Simulation summary

cubic Sc$_{3}$Se$_{3}$S in I4$_{1}$32, no. 214 by Meep, on r2SCAN -> extinction ratio of the wire grid at 365 nm 13.4 dB, pass-axis transmittance of the wire grid at 365 nm 73 %
cubic PtSbS in P2$_{1}$3, no. 198, compare: mixture by PBEsol against the same mixture relaxed again -> energy above the competing phase assemblage at the GGA-PBEsol level -6 meV per atom
Ca3Pt2Bi3 in Cmcm by r2SCAN+rVV10 -> theoretical density 9.16 g/cm3, energy above the convex hull of competing phases 36 meV per atom, cohesive energy 4.16 eV/atom, Fermi-level density of states 0.31 per eV per atom
tetragonal BaNdAlO$_{4}$ in I4mm, no. 107 by DFT-r2SCAN -> shear elastic modulus 79 GPa, tensile modulus 201 GPa
SnCuY₃Se₇ in P6₃, temperature: 900, bands: hse06, doping: 19 by Boltzmann transport with scattering in proportion to the density of states (r2SCAN's bands fitted to HSE06's, with spin-orbit coupling) -> thermopower at n = 10¹⁹ cm⁻³ and T = 900 K with a scattering rate proportional to the density of states -379 μV/K, S (p = 10¹⁹ cm⁻³, T = 900 K, 1/τ ∝ DOS) 372 μV/K
tetragonal LaB$_{2}$C$_{2}$ in P4/mbm, no. 127 by DFT-r2SCAN -> phonon-limited resistivity at 300 K along the most conductive direction (r2SCAN, with any spin-orbit correction) 11.85 μΩ cm
monoclinic AgFeMo$_{2}$O$_{8}$ in P2/c, no. 13 by r2SCAN+U -> compression modulus 115 GPa
orthorhombic MgZn$_{3}$O$_{4}$ in Pmn2$_{1}$, no. 31 by DD-r2SCANH with spin-orbit coupling -> theoretical band-gap energy 4.4 eV; vs measured: Mg0.25Zn0.75O (alloy, wurtzite, P63mc): band gap = 3.8 eV (film, 300 K, optical absorption)
hexagonal ErZnAl in P6$_{3}$/mmc, no. 194 by DFT-r2SCAN -> heat of formation -0.5 eV/atom
GeSiS4 in I-4, (100) surface by r2SCAN+rVV10 -> surface energy γ 0.6 J/m2
Mn2Ge3O8 in C2/m by r2SCAN+U -> heat of formation -2.0 eV/atom
Sr₂AsBr in R3̄m by r2SCAN+rVV10 -> net magnetic moment μ 0.0 μB/atom
trigonal NiAuGe$_{2}$ in P-3m1, no. 164 by the RPA on formation and cohesion (on r2SCAN's orbitals) -> random-phase-approximation (RPA) formation energy -0.03 eV/atom, atomisation energy per atom within the random phase approximation (RPA) 3.85 eV/atom
inverse spinel NiFe$_{2}$O$_{4}$ in Imma, no. 74, double counting: following, bands: pbesol, kelvin: 600, wavelength: 633 by PBEsol+DMFT at 600 K with no U on the anions -> 633 nm optical reflectivity within DMFT 11 %, α(633 nm) from DMFT 0.0 per μm, photon energy at which an insulator's DMFT absorption coefficient reaches 5 μm⁻¹ 3.4 eV, DMFT solar absorptance of an insulating film 200 nm thick 3 %
Fe7Ni2 in P-3m1 by r2SCAN, for the best-conducting or the mean polarisation -> lowest plasmon energy for the most conductive or the average polarisation 7.05 eV
hexagonal Ti$_{5}$Ga$_{3}$B in P6$_{3}$/mcm, no. 193 by DFT-r2SCAN -> mean atomic volume 15 A^3/atom